First-principles data

When Ni7Ge4 (Imm2) is calculated with DFT-r2SCAN, the density of states within about 0.4 eV of the Fermi energy is 0.500 states/eV per atom. We ran DFT-r2SCAN on CrRh5 (P4/mmm) (+2.4% uniaxial strain along [100]) and found that its c lattice constant is 11.16 Å, its mass per unit volume is 11.58 g/cm3, its mean distance to the closest neighbouring atom is 2.616 Å, its smallest first-neighbour distance of chromium is 2.567 Å, its first-shell Cr bond distance (max.) is 2.733 Å and its average strain perpendicular to the loading direction is -0.577 %. We ran rev-vdW-DF2 on Nb4CrMoB4 (P4/m) and found that its density of states within about 0.2 eV of the Fermi energy is 0.341 states/eV per atom. When RhPt8 (I4/mmm) (-1.5% uniaxial strain along [001]) is calculated with r²SCAN+SOC, the density of states within about 0.2 eV of the Fermi energy is 1.638 states/eV per atom, the E_strained − E_unstrained is 1.501 meV atom⁻¹ and the uniaxial tensile stress (negative in compression) is -2.239 GPa. When MgRu2CoC (P4/mmm) is calculated with DFT-HSE06, the density of states within about 0.2 eV of the Fermi energy is 0.401 states/eV per atom, the arithmetic mean of the Voigt and Reuss shear moduli is 147.8 GPa, the aggregate Young's modulus Y (VRH) is 368.9 GPa, the stiffness matrix element C11 is 547.7 GPa, the stiffness matrix element C12 is 100.4 GPa and the stiffness matrix element C13 is 122.9 GPa. We ran DFT-r2SCAN on wurtzite-derived Mg2SbN3 and found that its B0 is 127 GPa. When W3VMn8 (P3m1) (+2.4% biaxial strain in the (0001) plane) is calculated with LAK, the density of states within about 0.4 eV of the Fermi energy is 1.273 states/eV per atom. When Cs3Hg3P2 (R-3m) is calculated with DFT-PBEsol, the E_form is -0.09 eV atom⁻¹. We ran DFT-HSE06 on PbHg2ZnSe4 (R3m) and found that its theoretical minimum vertical band gap is 0.880 eV. We ran BEEF-vdW on TcCl6 (P-31m) and found that its volume is 27.6 A^3/atom. We ran DFT-PBEsol on La2Au6Al (P-3m1) (+1.6% uniaxial strain along [0001]) and found that its volume is 21.0 A^3/atom. When CoCuO4 (I4_1md) (at 16 GPa) is calculated with DFT-PBEsol, the net magnetic moment μ is 0.26 μ_B/atom. We ran DFT-HSE06 on YHg2Al2 (I4/mmm) and found that its E_form is -0.36 eV atom⁻¹. When RhCuAl2 (P4/mmm) is calculated with DFT-PBEsol, the volume is 13.0 A^3/atom. We ran DFT (LDA) on CaTiF5 (C2/c) (remark: doubtful: it includes the strain energy of another functional's geometry) and found that its E_form is -3.78 eV atom⁻¹. When GaVSe4 (P21212) is calculated with DFT-PBEsol, the net magnetic moment μ is 0.08 μ_B/atom. We ran DFT-r2SCAN on PbO (Pm-3m) and found that its volume is 16.1 A^3/atom. Experiment gives PbO (P4/nmm) a volume of 19.64 Å³/atom (diffraction). When LaCo2B2 (I4/mmm) is calculated with DFT (LDA), the density of states within about 0.2 eV of the Fermi energy is 0.447 states/eV per atom. We ran DFT-PBEsol on Sc5Ir6Al (Immm) and found that its density of states within about 0.4 eV of the Fermi energy is 0.259 states/eV per atom, its arithmetic mean of the Voigt and Reuss shear moduli is 87.72 GPa, its aggregate Young's modulus Y (VRH) is 228.5 GPa, its Voigt-Reuss-Hill Poisson ratio ν_VRH is 0.302, its longitudinal sound velocity vl (polycrystalline) is 5.002 km s⁻¹ and its transverse wave speed cT in a polycrystalline solid is 2.662 km s⁻¹. We ran PBEsol+DMFT on Ba3FeTa2O9 (P-3m1) (-3% biaxial strain in the (0001) plane) and found that its largest lasting magnetic moment of any d shell in the paramagnetic regime is 3.819 μB and its largest equal-time local magnetic moment of any d shell is 3.848 μB. We ran DFT-PBEsol on CoAl2 (Fddd) and found that its density of states within about 0.4 eV of the Fermi energy is 0.687 states/eV per atom. When Mg2InVO6 (R3) is calculated with DFT-HSE06, the theoretical bandgap energy is 3.20 eV. When ordered Al1.5Ga0.5Se3 (Cm) (-1.5% biaxial strain in the (001) plane) is calculated with DFT-HSE06, the theoretical minimum vertical band gap is 2.861 eV, the reciprocal of the direction-averaged inverse hole effective mass is 0.489 m₀, the E_strained − E_unstrained is 2.826 meV atom⁻¹ and the mean in-plane stress σ∥ (positive = tensile) is -1.028 GPa. When BaSrLaBiO6 (Cm) (on the lattice of BaSrLaTaO6) is calculated with mBJ, the theoretical bandgap energy is 3.21 eV.